Computed values

- Tl2Cu2SiSe4 (space group Ibam): r2SCAN+rVV10 density 7.01 g/cm³, energy above competing phases 7 meV/atom, cohesive energy 3.59 eV/atom
- 2.6-micrometer layer of the 2H polytype of AlGa3N4 with 1 × 10¹⁶ dopant atoms/cm³: PBEsol energy above the binaries 4.1 meV per atom
- beta-BaZn2As2 (space group I4/mmm): HSE06 calculated band gap 0.28 eV [lab value: band gap = 0.23 eV (tetragonal ThCr2Si2-type (beta), ceramic, four-probe dc conductivity)]
- 575 °C-grown Ge with 10^18.3/cm³ Ga doping: our DFT code (r2SCAN) (remark: in holes, at the solubility limit) log10 of the doping limit per cm³ 20.73
- SiC: 4H-SiC with 1 N and 1 H added, structure 7d41b1: our DFT code (PBEsol) energy from the start 0.55 eV
- Ac2CuSiH3 (space group R3m): r2SCAN density 7.17 g/cm³, energy above competing phases -3 meV/atom, cohesive energy 3.87 eV/atom, states at Fermi level 0.16 per eV per atom
- half-Heusler HfNiSn (space group F-43m): r2SCAN calculated least direct gap 1.40 eV
- schafarzikite-type zinc antimonite: r2SCAN+D4 density 5.79 g/cm³, energy above competing phases -11 meV/atom
- Al4As3P (space group P3m1), H interstitial defect (H(i)): r2SCAN, against HSE06's band edges defect's donor level, below the conduction-band bottom 1.38 eV, interstitial hydrogen's acceptor level above the valence-band top 0.97 eV, defect's deepest level, from the nearer band edge 0.97 eV
- Co3CuAl4 (space group Im-3m): r2SCAN density 6.14 g/cm³, energy above competing phases 25 meV/atom, cohesive energy 4.50 eV/atom, states at Fermi level 0.33 per eV per atom
- Si: silicon with 1 B, 1 P and 1 H added, and 1 Si removed, in charge state +1, structure 76b155: our DFT code (PBEsol) energy from the start -0.06 eV
- Ba2Pb2Ti3O10 (space group Fmm2): r2SCAN+rVV10 formation energy -2.94 eV/atom
- Dy5Pd2Pb (space group I4/mcm): r2SCAN density 9.94 g/cm³, energy above competing phases 21 meV/atom, states at Fermi level 0.88 per eV per atom
- GaSb, doped with 10^19.95 cm⁻³ Zn, grown at 700 °C with anion share 0.9: VASP (PBEsol with hybrid band edges) log10 of the holes per cm³ 19.95, acceptor level 0.0107 eV, log10 of the solubility per cm³ 20.48, supersaturation -0.312 eV
- TiN: the TiN(001) surface with 1 Cl and 2 H added, and 1 N removed, structure e822ed: our DFT code (PBEsol) energy from the start -2.97 eV
- GaO(OH) (space group P212121): r2SCAN magnetic moment 0.00 μB/atom